Compound & Space group & Case & measured & Method & Remark & Result \\
\hline
Ta2WN3 & P-62c & - & - & PET-OMat-S (machine-learned potential) & - & lowest zone-centre optic mode frequency (negative when imaginary) 136.9 1/cm \\
PbSr2O4 & P21/m & - & PbSr2O4 (Pbam): volume = 15.47 Å³/atom (diffraction) & MACE-MPA-0 (machine-learned potential) & - & average volume per atom 19.5 Å³ per atom \\
ZnHg2Mg2S5 & R3m & at the lattice parameters of Cd2Hg2ZnS5 & - & PET-MAD-S 1.6 (machine-learned potential) & - & lowest zone-centre optic mode frequency (negative when imaginary) 24.16 1/cm \\
wurtzite ZnO & P63mc & (10-10) in-plane biaxial strain of +1.6% & unstrained ZnO (P63mc): volume = 11.90 Å³/atom (293 K, diffraction) & Tersoff (force field) & - & average volume per atom 12.0 Å³ per atom \\
Ca2SF2 & P-3m1 & [0001]–[1-100] shear strain: +1.5% & - & HSEsol & without LO-TO splitting & highest Γ-point phonon frequency 336 1/cm \\
Cs4FrHBr4 & I4/m & +3% axial strain along [100] at fixed cross-section & - & HSE06 & without LO-TO splitting & highest Γ-point phonon frequency 364 1/cm \\
SrPtGe3 & I4mm & +2.4% uniaxial strain along [001] & - & HSE06 & - & density of states N(E) averaged over approximately EF ± 0.2 eV 0.267 states/eV per atom; strain energy per atom 3.501 meV/atom; σ (uniaxial, tension positive) 2.171 GPa \\
H3F2 & P1 & P = 4.5 GPa & - & r2SCAN+D3(BJ) & - & lowest zone-centre optic mode frequency (negative when imaginary) 68.89 1/cm \\
Ga3NAs2 & P3m1 & P = 6 GPa & - & PBEsol & - & density of states N(E) averaged over approximately EF ± 0.2 eV 0.090 states/eV per atom; unscreened plasma energy averaged over polarisation directions 1.740 eV; basal-plane Drude plasma energy ħω_p 1.930 eV; c-axis unscreened plasma energy 1.278 eV; ρ0λ averaged over transport directions 80.30 10⁻¹⁶ Ω m²; ρλ figure of merit for basal-plane transport 66.70 10⁻¹⁶ Ω m² \\
Zn3Mg2Se3TeS & Cm & - & - & PBEsol & without LO-TO splitting & highest Γ-point phonon frequency 337 1/cm \\
Al3PtRu2 & Cmmm & P = 3 GPa & - & HSE06 & - & density of states N(E) averaged over approximately EF ± 0.2 eV 0.152 states/eV per atom \\
CoMo & Pmma & - & - & MACE-MPA-0 (machine-learned potential) & - & average volume per atom 12.9 Å³ per atom \\